Task: estimate the r2SCAN result for ZrMn6GaPb5 (P-6m2, #187) (remark: not the ground state).
Answer: lattice constant a 5.754 Å, lattice constant c 9.316 Å, density 9.489 g/cm³ and mean distance to the nearest neighbour 2.872 Å

Task: estimate the r2SCAN result for Ca2SnBiO6 (R3, #146).
Answer: lattice constant a 5.744 Å, lattice constant c 14.66 Å, density 5.992 g/cm³ and mean distance to the nearest neighbour 2.145 Å

Q: What does r2SCAN give for Mg4CuGa (I422, #97)?
A: The lattice constant a is 6.581 Å, the lattice constant c is 5.208 Å, the density is 3.394 g/cm³, the mean distance to the nearest neighbour is 2.724 Å, the shortest distance from Cu to its first shell of neighbours is 2.604 Å and the longest distance from Cu to its first shell of neighbours is 2.785 Å.

Q: What does PBEsol give for Ti5Fe4Au (P4/mmm, #123)?
A: The lattice constant a is 2.902 Å, the lattice constant c is 15.72 Å, the density is 8.278 g/cm³ and the mean distance to the nearest neighbour is 2.556 Å.

Q: What does HSE06 give for In3GaAl4SbAs7 (Pm) (+2.4% biaxial strain in the (100) plane)?
A: The lattice constant a is 7.116 Å, the lattice constant b is 4.260 Å, the lattice constant c is 14.17 Å, the density is 4.606 g/cm³, the mean distance to the nearest neighbour is 2.531 Å and the shortest distance from As to its first shell of neighbours is 2.455 Å.

Q: What does r2SCAN give for Ag7Ga2 (P-3m1, #164) ([0001] axis strained uniaxially by -1%)?
A: The lattice constant a is 4.592 Å, the lattice constant c is 8.381 Å, the density is 9.708 g/cm³, the mean distance to the nearest neighbour is 2.738 Å, the shortest distance from Ag to its first shell of neighbours is 2.709 Å and the longest distance from Ag to its first shell of neighbours is 3.419 Å.

Q: What does r2SCAN give for Na8Mo2N4SO3 (P1, #1) (at p = 7.5 GPa)?
A: The lattice constant a is 5.922 Å, the lattice constant b is 5.934 Å, the lattice constant c is 8.270 Å, the density is 3.361 g/cm³, the mean distance to the nearest neighbour is 2.028 Å and the shortest distance from O to its first shell of neighbours is 1.843 Å.

Q: What does PBEsol give for YZnAsO (P4/nmm, #129)?
A: The lattice constant a is 3.910 Å, the lattice constant c is 8.763 Å, the density is 6.077 g/cm³ and the mean distance to the nearest neighbour is 2.385 Å.
As measured, it has a = 3.943, c = 8.843 Å (powder).